orthorhombic ReWTa2S8 (#25), -1% (010) biaxial strain by PBE+D3(BJ) → mean atomic volume 17.5 Å³ per atom
tetragonal MnLi2Na4O4 (#137) by PBE+U → maximum local spin moment 4.540 μ_B
monoclinic NiPtCoFe (#6) by GGA-PBEsol → mean atomic volume 11.9 Å³ per atom
SrSnO2 (P4mm) by PBE+D3(BJ) → electron band mass 0.45 m_0
trigonal Pt4S3Se5 (#156), -2.4% equibiaxial strain in (0001), other strain components zero by LDA → electronic DOS in a window of about ±0.4 eV centered on the Fermi energy 0.230 states/eV per atom
cubic SiS2 (#205) by GGA-PBEsol → a-axis length 5.691 Å, mass density 3.323 g cm⁻³, nearest-neighbor distance averaged over all atoms 2.328 Å; vs observed: SiS2 (orthorhombic, Ibam): density = 2.04 g/cm³
hexagonal WS2 (#194), +1.5% (0001) biaxial strain by SevenNet-l3i5+D3(BJ) (machine-learned potential) → mean atomic volume 17.9 Å³ per atom; vs observed: unstrained WS2 (P63/mmc): volume = 17.68 Å³/atom (diffraction)
trigonal NbVS2Se2 (#156) by PBE+D3(BJ) → electronic DOS in a window of about ±0.2 eV centered on the Fermi energy 0.621 states/eV per atom, degree of spin polarisation around EF -18.54 %, maximum local spin moment 0.809 μ_B
rhombohedral Ge2BiSbS5 (#160) by rev-vdW-DF2 → a-axis length 3.867 Å, lattice constant c 48.93 Å, mass density 5.004 g cm⁻³, nearest-neighbor distance averaged over all atoms 2.644 Å, smallest first-neighbour distance of bismuth 2.703 Å, maximum distance from Bi to its first-shell neighbors 3.002 Å
MoNbS4, two-dimensional crystal by GGA-PBEsol → electronic DOS in a window of about ±0.2 eV centered on the Fermi energy 0.480 states/eV per atom
ReSeTe, sheet by GGA-PBE → lowest Γ-point phonon frequency excluding acoustic modes (imaginary reported as negative) 99.18 cm-1
orthorhombic Fe6La12Mg (#71) by GGA-PBE → formation energy 0.05 eV per atom
orthorhombic NbTaAsP (#44), -0.8% (100) biaxial strain by PET-MAD-S 1.6 (machine-learned potential) → ΔE vs. the undeformed cell 1.992 meV/atom, average in-plane normal stress (+ tensile, − compressive) -2.358 GPa
rhombohedral FePSe3 (#148) by r2SCAN+rVV10 → a-axis length 6.083 Å, lattice constant c 18.74 Å, mass density 5.371 g cm⁻³, nearest-neighbor distance averaged over all atoms 2.274 Å; vs observed: a = 6.27 Å
WMoC2 (Pmm2) by GGA-PBEsol → formation energy -0.23 eV per atom
cubic ReTe2 (#205) by PW91 (remark: doubtful) → electronic DOS in a window of about ±0.4 eV centered on the Fermi energy 0.989 states/eV per atom
MnCd (Pm-3m) by revTPSS (remark: doubtful: it includes the strain energy of another functional's geometry) → formation energy 0.25 eV per atom
monoclinic Sb2As2Se3Te3 (#6), uniaxial strain ∥ [100]: +2.4% by PET-OMAD-S+D3(BJ) (machine-learned potential) → mean atomic volume 25.7 Å³ per atom
tetragonal TiPbO2S (#123) by MACE-MPA-0 (machine-learned potential) → Hill-averaged shear modulus GH 60.11 GPa, VRH Young's modulus 152.6 GPa, c11 245.8 GPa, c12 127.2 GPa, c13 39.35 GPa, c33 152.8 GPa
NaVPO5 (C2/c), spins alternating (001) planes by r2SCAN+rVV10 → net spin moment 0.00 μB/atom
monoclinic MoSSe (#8) by vdW-DF2 (remark: doubtful) → electron band mass 0.65 m_0
orthorhombic WIrO5 (#38) by MACE-MPA-0 (machine-learned potential) → mean atomic volume 13.7 Å³ per atom
monoclinic ZrHfGe2O8 (#8) by GGA-PBEsol (remark: without LO-TO splitting) → top zone-centre optical mode 874 cm-1
trigonal Zn3Cd3SSe5 (#156) by MACE-MPA-0+D3(BJ) (machine-learned potential) (remark: without LO-TO splitting) → top zone-centre optical mode 306 cm-1
tetragonal ScFeNd2O6 (#123), keeping the La2FeScO6 lattice by PBEsol+U → electronic DOS in a window of about ±0.2 eV centered on the Fermi energy 0.549 states/eV per atom, degree of spin polarisation around EF -32.79 %
Mo2SSe3, two-dimensional crystal by GGA-PBE (remark: doubtful) → E_vac − E_CBM 3.82 eV
tetragonal Hg2STe (#115) by HSE06+D3(BJ) → theoretical band-gap energy 0.00 eV
trigonal Sn2VTaS6TeSe (#156), +0.8% (0001) biaxial strain by HSEsol → theoretical band-gap energy 0.00 eV
trigonal AlGaCO (#156), at 20 GPa by GGA-PBEsol → mean atomic volume 10.7 Å³ per atom
hcp Ru (#194), +2.25% (0001) biaxial strain by optB86b-vdW → electronic DOS in a window of about ±0.2 eV centered on the Fermi energy 0.816 states/eV per atom, mean Fermi velocity ⟨vF⟩ 6.602 10⁵ m/s, ΔE vs. the undeformed cell 26.32 meV/atom, average in-plane normal stress (+ tensile, − compressive) 13.31 GPa
cubic Au (#229) by LDA (remark: doubtful) → electronic DOS in a window of about ±0.2 eV centered on the Fermi energy 0.282 states/eV per atom
trigonal TiO2 (#152) by GW (G₀W₀@PBE) → theoretical direct gap Eg,dir 5.727 eV; vs observed: TiO2 (anatase, I41/amd): smallest direct gap = 3.98 eV (experiment quoted from earlier work)